Calculated properties

tetragonal KNaB₁₀C₂ [I4/m] by r²SCAN, of the electrons alone, at long wavelengths → optical index n 2.380, refractive index anisotropy (Δn) 0.055
monoclinic PbAl₂I₂Br₆ [C2/m] by r²SCAN, of the electrons alone, at long wavelengths → refractive index anisotropy (Δn) 0.188, optical index n 1.867
monoclinic CuScAlO₄ [Cm] by r²SCAN → net spin moment 0.14 μ_B/atom
cubic Na₂CuSn₁₄As₂ [F4̄3m] by r²SCAN → net spin moment 0.00 μ_B/atom
orthorhombic SrZnSnSe₄ [I222] by r²SCAN → pressure coefficient of the mean refractive index 39.66 10⁻³ per GPa, maximum stress-optic constant C 25.23 per TPa, max. AOFM for longitudinal acoustic waves 69.86 10⁻¹⁵ s³/kg, maximum n⁷p²/(ρv) for Brillouin scattering 1700.4 10⁻⁹ m² s/kg
trigonal Y₂SbI₂ [P3̄m1] by r²SCAN+rVV10 → average volume per atom 34.4 Å³/atom
tetragonal Hf₄PdAg [P4/mmm] by r²SCAN → net spin moment 0.00 μ_B/atom
Ba3TlN [P63/mmc] by GGA-PBEsol → average volume per atom 34.0 Å³/atom
rhombohedral Bi₂O₃ [R32] by r²SCAN → average volume per atom 18.8 Å³/atom; vs expt.: Bi2O3 (P-421c): volume 16.91 Å³/atom (diffraction)
MoO3·2H2O [P1] by r²SCAN+rVV10 → net spin moment 0.00 μ_B/atom
cubic Cs₂AuScI₆ [Fm3̄m] by r²SCAN+rVV10 → m_e* 0.40 m0
rhombohedral Na₂Li₂Cu₄S₅ [R3̄m] by r²SCAN+rVV10 → ΔH_f -0.84 eV/atom
NbBO4 [I41/amd] by HSE06 → calculated electronic band gap 4.29 eV
rhombohedral Ca₂PBr [R3̄m] by G0W0@r²SCAN (with r²SCAN's spin-orbit coupling added) → calculated minimum direct band gap (G0W0+SOC) 3.10 eV, lowest direct bandgap relative to the fundamental bandgap (one-shot GW with spin-orbit interaction) 0.03 eV
beta-As₂Te₃ [R3̄m] by r²SCAN+rVV10 → lowest optical phonon frequency ω_opt(Γ) 15 cm^-1, maximum zone-center phonon frequency with LO-TO splitting 206 cm^-1, average frequency of the IR-active modes 15 cm^-1
MgIn2 [Cmmm] by r²SCAN → density 5.91 g/cm3, decomposition energy (negative if stable) 20 meV/atom, E_coh 2.26 eV/atom, DOS at the Fermi level 0.40 per eV per atom
ZnTe by DD-RSH-CAM with spin-orbit coupling → calculated electronic band gap 2.40 eV; vs expt.: band gap 2.26 eV (bulk)
tetragonal ScSn [I4₁/amd] by r²SCAN, for the best-conducting or the mean polarisation (remark: above a zero of ε1 at 0.49 eV that is too damped to count) → lowest plasmon energy ħω_p (highest-conductivity or averaged polarization) 14.43 eV
tetragonal MgPb₂H [P4/nmm] by r²SCAN → average volume per atom 21.3 Å³/atom
Sc6FeTe2 [P-62m] by r²SCAN → ΔH_f -0.65 eV/atom
orthorhombic LiTlSe [Pnma] by r²SCAN → smallest principal value of the conduction-band effective mass tensor 0.32 m0, heaviest principal electron mass 0.47 m0, electron DOS mass 0.95 m0, energy of the next band above the CBM at the same k-point, relative to the CBM 0.01 eV, minimum interband spacing to the next-higher band over near-edge electron states 0.00 eV, energy separation between the CBM and the opposite-spin conduction band edge 0.00 eV
orthorhombic Ge₂ON₂ [Cmc2₁] by an independent-particle absorption spectrum (r²SCAN, shifted to HSE06's gap) → birefringence Δn at 589 nm 0.096, refractive index at 589 nm 1.93, calculated energy of the absorption threshold above the fundamental gap 0.26 eV; vs expt.: Ge2ON2 (phase not stated): refractive index 1.8 (film, GeO2 layer nitrided by long ammonia anneal)
Cd(NH3)2Br2 [Cmm2] by r²SCAN+rVV10 → density 3.49 g/cm3, decomposition energy (negative if stable) -65 meV/atom, E_coh 3.17 eV/atom
rhombohedral TbSc₄S₅ [R3̄m] by linear response in r²SCAN → dimensionless e-ph coupling constant 0.44